Q: What does rev-vdW-DF2 give for In substituting for Mo in 2H-MoTe2 (P63/mmc) (25% In)?
A: The calculated energy gap between occupied and unoccupied states is 0.000 eV.

Task: estimate the GGA-PBE result for the (001) surface of KI (Fm-3m) (18.0 Å film).
Answer: surface energy per unit area 0.08 J m-2
As measured, the (001) surface of KI (Fm-3m) has a surface energy of 0.139 J/m² ((001) face, extrapolated to 0 K, cleavage or contact angle).

Q: What does optB88-vdW give for a substitutional Cd impurity at the Al site (CdAl) (next to 1 Co) in intermetallic CoAg$_3$Al$_6$ (No. 156) (sublattice concentration 1/18)?
A: The near-Fermi-level density of states (DOS, window half-width ≈ 0.4 eV) is 0.235 states/eV per atom.

Task: estimate the HSE result for the (11-20) face of GaAl$_2$Sb$_3$ (gallium aluminum antimonide) (No. 156) (t$_{film}$ = 4.4 Å).
Answer: E$_{vac}$ − E$_{VBM}$ 5.48 eV

Q: What does r²SCAN give for a neutral Si antisite on the Ge site (SiGe) (site 5 of 7) in Ge$_7$Si (No. 156) (supercell of 32 atoms, under germanium-rich conditions) (remark: doubtful: it includes the strain energy of another functional's geometry)?
A: The ΔE$_f$ is -0.16 eV.

Task: estimate the PBE+D3(BJ) result for a substitutional P impurity at the S site (PS) (next to 3 W) in NbWS$_4$ (niobium tungsten sulfide) (No. 187) (sublattice concentration 1/16).
Answer: ΔE$_{sub}$ 1.84 eV

Task: estimate the HSE03 result for the (001) surface of orthorhombic BaF2 (Pnma) (16.0 Å film).
Answer: calculated energy band gap 7.30 eV
When bulk BaF2 (phase not stated) is measured, the band gap is 10.75 eV (4.2 K, direct, from n = 1, 2 exciton series extrapolation, exciton series in ε2).

Q: What does GGA-PBE give for a neutral Mo monovacancy (VMo) (site 1 of 2) in δ-molybdenum mononitride (No. 186) (32 atoms per supercell)?
A: The near-Fermi-level density of states (DOS, window half-width ≈ 0.4 eV) is 0.440 states/eV per atom.

Task: estimate the MACE-MPA-0+D3(BJ) (machine-learned potential) result for the (001) face of Cs$_2$CdF$_4$ (cesium cadmium fluoride) (No. 139) (t$_{film}$ = 7.4 Å).
Answer: surface energy per unit area 0.28 J m-2

Q: What does PBE+D3(BJ) give for an ultrathin sheet of Sb$_2$Se$_2$Te (No. 160) (2-layer)?
A: The cleaving energy is 0.48 J m-2.

Q: What does GGA-PBEsol give for intermetallic PdAu (No. 166) (-0.5% biaxial epitaxial strain on (0001), i.e. {111} referred to the cubic parent cell)?
A: The cell parameter a is 2.818 Å and the unit-cell parameter c is 13.72 Å.

Q: What does GGA-PBEsol give for C substituting for N (site 1 of 3) in Sc3In2N5 (C2/m) (6.67% C)?
A: The calculated widest band gap in the vicinity of the Fermi level is 1.180 eV and the calculated energy gap between occupied and unoccupied states is 0.000 eV.

Task: estimate the LDA result for F substituting for O (next to 2 Ge and 1 Zr) in Zr2TiGeO8 (Pmmm) (1 in 24) (remark: doubtful: it includes the strain energy of another functional's geometry).
Answer: ΔE$_{sub}$ -0.23 eV

Q: What does rev-vdW-DF2 give for an ultrathin sheet of SnSb$_2$S$_2$Te$_2$ (No. 160) (thickness 1 layer) (remark: doubtful)?
A: The E$_{vac}$ − E$_{VBM}$ is 4.74 eV.

Q: What does HSE06@PBE give for the (11-20) surface of KBiS2 (R-3m) (12.3 Å film)?
A: The calculated energy band gap is 2.51 eV.
As measured, bulk KBiS2 (R-3m) has a band gap of 1.55 eV (powder, diffuse reflectance).

Task: estimate the HSE result for HfSSe (P-3m1).
Answer: calculated widest band gap in the vicinity of the Fermi level 1.013 eV and calculated energy gap between occupied and unoccupied states 1.013 eV

Task: estimate the GGA-PBE result for GaAl$_2$As$_3$ (gallium aluminum arsenide) (No. 44).
Answer: calculated energy band gap 1.39 eV

Q: What does GGA-PBEsol give for the (100) face of Zr$_2$N (zirconium nitride) (No. 136) (t$_{film}$ = 13.4 Å)?
A: The mean nearest-neighbour distance is 2.228 Å, the height difference between the highest and lowest nuclei in the film is 12.40 Å and the minimum nearest-neighbour distance is 2.127 Å.

Task: estimate the GGA-PBEsol result for a substitutional Sn impurity at the Ga site (SnGa) in In$_2$GaAlO$_4$ (indium gallium aluminum oxide) (No. 164) (sublattice concentration 1/4).
Answer: cell parameter a 2.973 Å, unit-cell parameter c 13.26 Å, average distance from the dopant site to its 6 nearest neighbors 2.057 Å and change in average atomic volume 4.028 %

Q: What does PBEsol+SOC give for rhodium(111) surface (No. 225) (t$_{film}$ = 4.4 Å)?
A: The electronic density of states at the Fermi level N(E$_F$) is 1.710 states/eV per atom.

Q: What does LDA give for intermetallic Zr$_4$PtZn(100) surface (No. 12) (t$_{film}$ = 5.4 Å) (remark: doubtful: it includes the strain energy of another functional's geometry)?
A: The surface energy per unit area is 2.43 J m-2.

Q: What does rev-vdW-DF2 give for Si4GeC2Sn (Cm)?
A: The near-Fermi-level density of states (DOS, window half-width ≈ 0.4 eV) is 0.123 states/eV per atom.

Q: What does GGA-PBE give for the (11-20) surface of RhCo (R-3m) (7.9 Å film)?
A: The surface energy per unit area is 2.20 J m-2.

Q: What does GGA-PBE give for Al5GaN6 (P31m)?
A: The density ρ is 3.693 g/cm3, the mean nearest-neighbour distance is 1.907 Å, the cell parameter a is 5.442 Å, the unit-cell parameter c is 5.062 Å, the average nearest-neighbor distance around Ga (CN = 4) is 1.970 Å and the average nearest-neighbor distance around Al (CN = 4) is 1.905 Å.

Q: What does GGA-PBE give for intermetallic PtAgMg (No. 74)?
A: The near-Fermi-level density of states (DOS, window half-width ≈ 0.4 eV) is 0.404 states/eV per atom.

Q: What does r²SCAN give for Ge substituting for Ga in InGa2N3 (I-4m2) (under +2% of biaxial strain in the (001) plane (on the ordered crystal's own axes), 1 in 10) (remark: doubtful: it includes the strain energy of another functional's geometry)?
A: The ΔE$_{sub}$ is 1.57 eV.

Q: What does LDA give for Si substituting for P (site 3 of 5) in In2GaAl2P5 (Cm) (1 in 15) (remark: doubtful: it includes the strain energy of another functional's geometry)?
A: The ΔE$_{sub}$ is 1.75 eV.

Task: estimate the GGA-PBE result for tantalum pentoxide(100) surface (No. 59) (t$_{film}$ = 3.8 Å).
Answer: CBM depth below vacuum 3.87 eV
Measurements on Ta2O5 (phase not stated) find an electron affinity of 3.2 eV.

Q: What does r²SCAN give for the (010) surface of Ag2CuSn (P21/m) (9.1 Å film)?
A: The near-Fermi-level density of states (DOS, window half-width ≈ 0.2 eV) is 0.251 states/eV per atom.

Task: estimate the HSE result for the (110) surface of rock-salt SnSe (Fm-3m) (4.2 Å film).
Answer: CBM depth below vacuum 3.40 eV
In the lab, SnSe (orthorhombic (GeS-type, Pnma)) shows an electron affinity of 4.03 eV ((100) face, photoemission plus optical absorption).

Task: estimate the LAK result for a neutral Cu monovacancy (VCu) in intermetallic Pt$_2$CuAl$_6$ (No. 164) (relative to the pure elements, supercell of 36 atoms) (remark: doubtful: it includes the strain energy of another functional's geometry).
Answer: ΔE$_f$ 1.63 eV

Q: What does MACE-MPA-0 (machine-learned potential) give for intermetallic W$_5$Mo$_3$ (No. 12)?
A: The polycrystalline shear modulus in the Voigt-Reuss-Hill approximation is 138.6 GPa, the E$_{VRH}$ is 366.8 GPa and the ν$_{VRH}$ is 0.324.